Calculated properties

| formula | space group | functional | result | experiment |
|---|---|---|---|---|
| Pd6TeS8 | Fm-3m | r2SCAN+rVV10 | K0 92 GPa | - |
| LaGaSnO5 | Pbam | HSE06 | calculated band gap Eg 4.36 eV | - |
| Ba8Sr2Mg2Al2OsTa2W3O30 | Immm | r2SCAN+U | formation energy from the elements -3.02 eV/atom | - |
| NiS | F-43m | r2SCAN | mean atomic volume 15.7 Å³ per atom | NiS (R3m): volume 14.02 Å³/atom (diffraction) |